Calculated properties

ordered PbHf0.5Zr0.5O3 [R3m, no. 160] by DFT (PBE) => electron effective mass m* 0.36 m_0
cubic perovskite PbHfO3 by PW91 => bulk elastic modulus 167 GPa; vs lab value: PbHfO3 (orthorhombic perovskite, Pbam): bulk modulus = 142 GPa
ordered Zr0.5Ti0.5N [R-3m, no. 166], under biaxial strain of +1% in the (0001) plane by DFT (PBEsol) => DOS near EF (about ±0.2 eV) 0.376 states/eV per atom
Co6PtNi [P-6m2, no. 187] by LAK => DOS near EF (about ±0.2 eV) 0.551 states/eV per atom, spin polarisation near the Fermi level -55.48 %, largest on-site spin moment 1.979 μ_B
HfSnS4 [P-3m1, no. 164], +1% strain along [11-20], no Poisson relaxation by HSE06@PBE => calculated electronic band gap 1.80 eV
Li2CdPb [Fm-3m, no. 225] by DFT (PBEsol) => mass density 7.247 g/cc, average nearest-neighbor distance 2.917 Å, cell length a 6.736 Å, mean bond length between the Pb site and its 8 nearest neighbours 2.917 Å; vs lab value: a = 6.69 Å (diffraction)
B7N6Sb [I-4m2, no. 119] by DFT (PBE) (remark: doubtful: it includes the strain energy of another functional's geometry) => E_f -0.62 eV atom⁻¹
PbZrO3 [P4mm, no. 99] by DFT (PBE) => calculated electronic band gap 2.22 eV
quartz-type GeO2 by rigid-ion Morse (force field) => average volume per atom 16.6 Å^3/atom; vs lab value: volume = 13.53 Å³/atom (diffraction)
La2NiInSb4 [P-4m2, no. 115] by PET-OMat-S (machine-learned potential) => lowest zone-centre optic mode frequency (negative when imaginary) -62.41 1/cm
PbGe2C [P3m1, no. 156], under biaxial strain of -3% in the (0001) plane by DFT-LDA => DOS near EF (about ±0.2 eV) 0.431 states/eV per atom, avg. Fermi velocity vF 5.857 10⁵ m/s
CrMoN2 [P-3m1], +3% biaxial strain in the (0001) plane, other dimensions held by DFT (PBE) (remark: doubtful) => DOS near EF (about ±0.2 eV) 0.749 states/eV per atom, avg. Fermi velocity vF 3.973 10⁵ m/s, energy difference ΔE with respect to the unstrained lattice 36.17 meV/atom, mean in-plane stress (negative in compression) 19.68 GPa
Sn4SiGe5 [Imm2] by MACE-MPA-0 (machine-learned potential) => bulk elastic modulus 53 GPa
BaCu3O4 [Cmmm], +2% biaxial strain in the (001) plane by PET-OMat-S (machine-learned potential) => energy difference ΔE with respect to the unstrained lattice 11.35 meV/atom, mean in-plane stress (negative in compression) 5.684 GPa
α-cristobalite SiO2 [P4_12_12, no. 92] by non-SCC DFTB (tight binding) => E − E(P6322) -8.08 meV/atom
zinc-blende InP [F-43m], +1.2% biaxial strain in the (110) plane by Vashishta (force field) => energy difference ΔE with respect to the unstrained lattice 2.797 meV/atom, mean in-plane stress (negative in compression) 1.468 GPa
LaYSc8Ga2N12 [C2/m, no. 12] by DFT (PBEsol) => average volume per atom 11.9 Å^3/atom
TaW3 [Cmmm, no. 65] by DFT (PBEsol) => cell length a 3.179 Å, b 4.510 Å, c 8.992 Å, mass density 18.87 g/cc, average nearest-neighbor distance 2.728 Å
Co2NiAs [I-4] by DFT (PBE) => largest on-site spin moment 1.520 μ_B
ZnCl2, isolated sheet by HSE06@PBE => calculated direct band gap 5.963 eV
HfMoTe4, sheet by DFT (PBEsol) => WF 5.07 eV
Cd2SnSiN4 [Pc] by SevenNet-0 (machine-learned potential) => average volume per atom 14.2 Å^3/atom
CsCuCl2 [Cmcm] by PET-OMat-S (machine-learned potential) => E_f -1.32 eV atom⁻¹
CsCl-type CsI [Pm-3m] by PBE+D3(BJ) => low-frequency dielectric constant 7.5; vs lab value: static permittivity = 6.31 (298 K, at 1.6 kHz)